Computed values

1. (010)-oriented CoNiAs₂ surface in Pnnm, 12.5 Å film: r2SCAN density of states within about 0.2 eV of the Fermi energy 0.573 states/eV per atom
2. (010)-oriented ZrTiNiSi₃ surface in Amm2, 5.6 Å film: RPBE density of states within about 0.2 eV of the Fermi energy 1.014 states/eV per atom
3. (100)-oriented WP surface in I4₁md, 8.0 Å film: PBEsol density of states within about 0.2 eV of the Fermi energy 0.505 states/eV per atom
4. (001)-oriented TiCr₂Si₆ surface in C222, 12.7 Å film: rVV10 (remark: doubtful) density of states within about 0.2 eV of the Fermi energy 0.620 states/eV per atom
5. (110)-oriented PtPd surface in I4₁/amd, 5.6 Å film: PBE density of states within about 0.2 eV of the Fermi energy 2.283 states/eV per atom
6. In₂Te₃ in R3̄m: LDA density of states within about 0.2 eV of the Fermi energy 0.289 states/eV per atom
7. (100)-oriented LaFeSi surface in P4/nmm, 16.2 Å film: PBEsol (remark: doubtful) density of states within about 0.2 eV of the Fermi energy 1.124 states/eV per atom
8. TiSnS₄ in C2/m, two-dimensional structure, 2 layers: LDA (remark: doubtful) density of states within about 0.2 eV of the Fermi energy 0.175 states/eV per atom
9. (112̄0)-oriented Y₃Si₂I surface in P3̄m1, 8.3 Å film: PBEsol density of states within about 0.2 eV of the Fermi energy 0.520 states/eV per atom
10. delta-Ni₂Al₃ in P3̄m1: LDA density of states within about 0.2 eV of the Fermi energy 0.259 states/eV per atom
11. Cu3Pt in Pm-3m, (111) surface, 6.5 Å film: RPBE (remark: doubtful) density of states within about 0.2 eV of the Fermi energy 0.346 states/eV per atom
12. ZrTiSi2 in P21/m, (010) surface, 7.4 Å film: r2SCAN density of states within about 0.2 eV of the Fermi energy 0.510 states/eV per atom
13. TaNbW₂Mo₂ in Amm2: PBEsol density of states within about 0.2 eV of the Fermi energy 0.480 states/eV per atom
14. PdAl₂ in Fm3̄m: PBEsol density of states within about 0.2 eV of the Fermi energy 0.384 states/eV per atom, mean Fermi velocity ⟨v_F⟩ 10.60 10⁵ m/s
15. Fe₂CoNi in Pmmm: PBEsol density of states within about 0.2 eV of the Fermi energy 1.072 states/eV per atom, mean Fermi velocity ⟨v_F⟩ 2.857 10⁵ m/s, spin polarisation near the Fermi level -38.51 %, maximum spin magnetic moment on a single atom 2.467 Bohr magnetons
16. AlCu, (001) thin film, about 13 Å thick (on the ordered crystal's own axes), with Ag for the outermost Cu: PBE+D3(BJ) density of states within about 0.2 eV of the Fermi energy 0.296 states/eV per atom
17. (112̄0)-oriented TaNbAsP surface in P3m1, 8.4 Å film: PBE density of states within about 0.2 eV of the Fermi energy 0.588 states/eV per atom
18. FePd in P63/mmc, (10-10) surface, 6.9 Å film: PBEsol density of states within about 0.2 eV of the Fermi energy 0.845 states/eV per atom, spin polarisation near the Fermi level -64.17 %, maximum spin magnetic moment on a single atom 2.968 Bohr magnetons
19. (112̄0)-oriented HfSe surface in P6̄m2, 3.5 Å film: PBEsol density of states within about 0.2 eV of the Fermi energy 1.293 states/eV per atom
20. NiPt in P-6m2: PBEsol density of states within about 0.2 eV of the Fermi energy 1.694 states/eV per atom, spin polarisation near the Fermi level -74.31 %, maximum spin magnetic moment on a single atom 0.801 Bohr magnetons [measured: Ni0.5Pt0.5 (alloy, Fm-3m): ordered moment 0.28 μB (for Ni, magnetic diffuse neutron scattering)]
21. (010)-oriented NaLiTi₂O₄ surface in C2/m, 5.8 Å film: LDA density of states within about 0.2 eV of the Fermi energy 0.368 states/eV per atom
22. Fe₂Mn in P3̄m1: PW91 (remark: not the ground state) density of states within about 0.2 eV of the Fermi energy 1.639 states/eV per atom, mean Fermi velocity ⟨v_F⟩ 2.932 10⁵ m/s, maximum spin magnetic moment on a single atom 0.000 Bohr magnetons
23. (0001)-oriented alpha-Ti surface, 4.6 Å film: WC density of states within about 0.2 eV of the Fermi energy 1.951 states/eV per atom
24. (112̄0)-oriented EuGe2-type BaSi₂ surface, 8.2 Å film: RPBE density of states within about 0.2 eV of the Fermi energy 0.340 states/eV per atom